Calculated properties

r2SCAN+rVV10 predicts that Cd2MnTe3 in P3m1 has a volume of 33.4 Å³/atom.
DFT-HSE06 predicts that CaV2O6 in Pbcn has a Young's modulus in HSE06 of 130 GPa, a shear modulus of 50.4 GPa and a bulk modulus in HSE06 of 102 GPa. In experiments on CaV2O6 (C2/m), the bulk modulus is 49.1 GPa (powder, high-pressure synchrotron X-ray diffraction).
r2SCANh gives rhombohedral GeTe a net magnetic moment of 0.00 μB/atom.
DFT-r2SCAN gives UMg3Ni8 in R3m (spin-paired calculation) a shear modulus of 64 GPa and a Young's modulus of 168 GPa.
HSE06+D3 gives stannite Cu2CdSiTe4 a theoretical least direct gap of 1.48 eV, a theoretical band gap with spin-orbit coupling of 1.19 eV, a density of 6.03 g/cm³ and an energy above competing phases of -12 meV/atom. Experiment gives it a density of 5.8811 g/cm³ (tetragonal, calculated from X-ray cell).
DFT-r2SCAN gives the AgBi5S8 (10-2) surface in C2/m a surface energy of 0.35 J/m2.
DFT-HSE06 predicts that Ca2PI in R-3m has a volume of 29.9 Å³/atom. Measurements on it find a volume of 29.75 Å³/atom (diffraction).
r2SCAN+rVV10 gives the sulvanite Cu3NbS4 (111) surface in P-43m (remark: may be polar) a surface energy of 0.82 J/m2.
DFT-r2SCAN gives ordered V3Ge0.5Si0.5 in Pm-3 a volume of 13.0 Å³/atom.
DFT-r2SCAN predicts that TiV2 in I4/mmm has a density of 5.38 g/cm³, an energy above competing phases of -17 meV/atom, a cohesive energy of 4.69 eV/atom and a states at Fermi level of 1.02 per eV per atom.
DFT-r2SCAN predicts that Mn6ZnGaN2 in Fm-3m has a shear modulus of 73 GPa and a Young's modulus of 183 GPa.
DFT-r2SCAN predicts that Zr5In3Ga in P63/mcm has a volume of 21.7 Å³/atom.
r2SCAN+U predicts that the rock salt NiO (100) surface has an ionization energy of 5.23 eV. As measured, NiO (Fm-3m) has an ionisation energy of 5.4 eV.
DFT-r2SCAN gives MgCr2B2 in I4/mmm a largest atomic moment of 2.22 μB, a magnetisation of 0.00 T, a size of the spin polarisation at Fermi level of 0.00 % and a lead of parallel spins over the best other order of -41 meV per magnetic atom.
LAK gives Cs2Zn3SiP4 in C222 a volume of 24.7 Å³/atom.
r2SCAN+rVV10 gives Pt5SiSb in P4/mmm a bulk modulus of 221 GPa.